First-principles data

Compound	Symmetry	Theory	Result	measured
orthorhombic Ca6Al2Bi	#71	DFT-r2SCAN	lightness in the CIE L*a*b* color space 76; CIELAB a* -1; b* -3; C*_ab 3	-
Ir2CoGa	Fm-3m	DFT-r2SCAN	ΔE_f -0.19 eV atom⁻¹	-
Y2Pt2Al	C2/c	DFT-r2SCAN	electronic density of states at the Fermi level N(E_F) 0.66 per eV per atom	-
orthorhombic CsRb2BO3	#59	DFT-r2SCAN	VB1–VB2 splitting 0.00 eV	-
orthorhombic Dy6Co2Ga	#71	DFT-r2SCAN	average QTAIM charge of Dy 0.94 e; average QTAIM charge of Co -1.80 e; average QTAIM charge of Ga -2.03 e	-
tetragonal CrPd2Pt5	#139	DFT-r2SCAN	Fermi-level density of states g(E_F) in the presence of SOC 1.26 per eV per atom	-
Co2Pt2GeSi	P4mm	DFT-r2SCAN	Co atomic magnetic moment μ(Co) 1.00 μ_B; Ge atomic magnetic moment μ(Ge) -0.06 μ_B; Si atomic magnetic moment μ(Si) -0.04 μ_B	-
rhombohedral YMg2Pd4Zn	#166	DFT-r2SCAN	mean atomic volume 16.9 Å³/atom	-
cubic Gd2Ti2O7	#227	DFT-r2SCAN	largest sphere-integrated spin magnetic moment 6.82 μ_B; mean spin-splitting energy over the uppermost 1 eV of the occupied bands 0.027 eV; mean spin-splitting energy over the first 1 eV of the unoccupied bands 0.007 eV	ordered moment = 6.7 μB (for Gd, give or take 0.1, the largest, on the ordered three quarters of sites, at 0.03 K, by neutron diffraction, on a powder)
monoclinic SrCe3Ti4O12	#6	r2SCAN+U	occupation n_5d per Ce atom 1.2; centre of gravity of the occupied Ce 5d states with respect to the top of the valence band -5.81 eV; occupation n_4f per Ce atom 1.2; centre of gravity of the occupied Ce 4f states with respect to the top of the valence band -1.16 eV; occupation n_3d per Ti atom 2.1; centre of gravity of the occupied Ti 3d states with respect to the top of the valence band -4.59 eV	-
K3Y3RhO8	R-3m	DFT-r2SCAN	occupation n_2p per O atom 5.0; centre of gravity of the occupied O 2p states with respect to the top of the valence band -2.61 eV	-
tetragonal Tl2TiI2Cl4	#139	r2SCAN+rVV10	VB1–VB2 splitting 0.14 eV	-